Computed values

We ran DFT (PBEsol) on L21 MnCo$_{2}$Ti (on the lattice of MnCo2Sn) (remark: without LO-TO splitting) and found that its highest Γ-point phonon frequency is 233 cm-1. When Sc$_{2}$In$_{3}$AlN$_{6}$ (C2/m, No. 12) is calculated with r2SCAN meta-GGA, the conduction-band effective mass is 0.23 m0. We ran BLYP on SrAlSiP$_{3}$ (P2$_{1}$, No. 4) and found that its directionally averaged hole effective mass (harmonic mean) is 0.668 m0. We ran DFT (PBEsol) on FeCo5Al3Si3 (Imm2) and found that its ΔH$_{f}$ is -0.62 eV atom⁻¹. When In$_{2}$Al$_{5}$As$_{6}$P (R3m, No. 160) is calculated with PET-OMAD-S (machine-learned potential) (remark: without LO-TO splitting), the highest Γ-point phonon frequency is 427 cm-1. We ran r2SCAN+rVV10 on r-BN (R3m) (+2% uniaxial strain along [11-20], other dimensions held) and found that its energy difference ΔE with respect to the unstrained lattice is 9.659 meV per atom and its axial stress under uniaxial loading (tensile positive) is 17.76 GPa. When Pt3Li2 (P-3m1) is calculated with r2SCAN meta-GGA, the ΔH$_{f}$ is -0.51 eV atom⁻¹. We ran rVV10 on epsilon-InSe (P-6m2) (+2.4% uniaxial strain along [0001]) and found that its cell volume per atom is 31.1 Å^3/atom. When InAuSn (F-43m) (on the lattice of InNiSn) is calculated with DFT (PBEsol), the density of states within about 0.2 eV of the Fermi energy is 0.250 states/eV per atom, the ⟨v$_{F}$⟩ is 11.41 10⁵ m/s, the direction-averaged ω$_{p}$ is 6.805 eV and the product of resistivity and electron mean free path, averaged over directions is 12.99 10⁻¹⁶ Ω m². When ordered Cd$_{0.75}$Mg$_{0.25}$Se$_{0.5}$Te$_{0.5}$ (P3m1, No. 156) is calculated with r2SCAN meta-GGA, the lowest Γ-point phonon frequency excluding acoustic modes (imaginary reported as negative) is 26.10 cm-1, the directionally averaged lattice thermal conductivity κ$_{L}$ at 300 K is 4.832 W/m-K, the 300 K lattice thermal conductivity (LTC) transverse to the c axis is 5.134 W/m-K, the c-axis lattice thermal conductivity at 300 K is 4.227 W/m-K and the isotropic average of the lattice thermal conductivity tensor at 300 K in the absence of isotopic disorder is 4.919 W/m-K. When Y$_{2}$ZnPt$_{3}$ (R-3m, No. 166) is calculated with HISS, the lowest Γ-point phonon frequency excluding acoustic modes (imaginary reported as negative) is 54.31 cm-1. When Sc2YAl2N5 (R3m) is calculated with DFT (PBEsol) (remark: without LO-TO splitting), the highest Γ-point phonon frequency is 698 cm-1. When LaAgAl6 (P4/mmm) is calculated with r2SCAN meta-GGA, the cell volume per atom is 20.3 Å^3/atom. When ordered SnSe$_{0.5}$S$_{0.25}$Te$_{0.25}$ (Cmmm, No. 65) (on the lattice of Pb4Se2STe) is calculated with rSCAN, the computed E$_{g}$ is 0.00 eV. We ran r2SCAN meta-GGA on Ba5Ta4O15 (P-3m1) (+2% biaxial strain in the (0001) plane) and found that its unit-cell edge length a is 5.916 Å, its lattice parameter c is 11.68 Å, its density is 7.740 g/cc, its mean nearest-neighbour distance is 2.104 Å, its shortest center-to-vertex distance in the Ba coordination polyhedron is 2.696 Å and its d$_{max}$ from Ba to its first coordination shell is 3.007 Å. In the lab, unstrained Ba5Ta4O15 (P-3m1) shows a = 5.789, c = 11.82 Å (298 K, powder X-ray diffraction). When KAg$_{2}$VO$_{4}$ (I-42m, No. 121) is calculated with r2SCAN+rVV10 (remark: doubtful: it relaxed to a cell whose proportions differ from the given one's by over 8%), the computed smallest direct gap is 1.424 eV.